Calculated properties

Compound & Space group & Case & Theory & Result & lab value \\
\hline
NbMo3 & Immm & - & AM05 & density of electronic states g(E) within roughly 0.2 eV on either side of the Fermi level 0.508 states/eV per atom; mean magnitude of the group velocity on the Fermi surface 7.465 10⁵ m/s & - \\
MnFe5Cd4 & P4/mmm & - & HSE12 & density of electronic states g(E) within roughly 0.2 eV on either side of the Fermi level 0.268 states/eV per atom; spin polarisation near the Fermi level -20.82 %; largest on-site spin moment 3.591 μ_B & - \\
Zr2RuPt3Si4 & P-4m2 & at 5 GPa & r2SCAN & density of electronic states g(E) within roughly 0.2 eV on either side of the Fermi level 0.323 states/eV per atom & - \\
TiMoInC & P6_3mc & - & mTASK & density of electronic states g(E) within roughly 0.2 eV on either side of the Fermi level 0.358 states/eV per atom & - \\
Co2AgAl & P4/mmm & - & rev-vdW-DF2 & density of electronic states g(E) within roughly 0.2 eV on either side of the Fermi level 1.188 states/eV per atom; mean magnitude of the group velocity on the Fermi surface 1.933 10⁵ m/s; spin polarisation near the Fermi level -76.27 %; largest on-site spin moment 1.053 μ_B & - \\
EuMgBi2 & I4/mmm & - & rev-vdW-DF2+U & density of electronic states g(E) within roughly 0.2 eV on either side of the Fermi level 0.155 states/eV per atom; spin polarisation near the Fermi level 2.79 %; largest on-site spin moment 6.745 μ_B & - \\
YS & Fm-3m & on the lattice of LaS & r2SCAN & density of electronic states g(E) within roughly 0.2 eV on either side of the Fermi level 0.572 states/eV per atom; mean magnitude of the group velocity on the Fermi surface 7.249 10⁵ m/s; isotropic shear modulus μ (Hill approximation) 24.83 GPa; modulus of elasticity (Hill average) 61.21 GPa; stiffness matrix element C11 86.90 GPa; stiffness matrix element C12 13.82 GPa & unstrained YS (Fm-3m): shear modulus 48.88 GPa (single crystal, isotropic average of ultrasonic single-crystal elastic constants), Young's modulus 125.5 GPa (single crystal, isotropic average of ultrasonic single-crystal elastic constants), C11 250 GPa, C12 20 GPa \\
Sc4IrCoPt2 & R-3m & on the lattice of Sc4IrCoNi2 & PBEsol & density of electronic states g(E) within roughly 0.2 eV on either side of the Fermi level 0.627 states/eV per atom; spin polarisation near the Fermi level -6.28 %; largest on-site spin moment 0.483 μ_B & - \\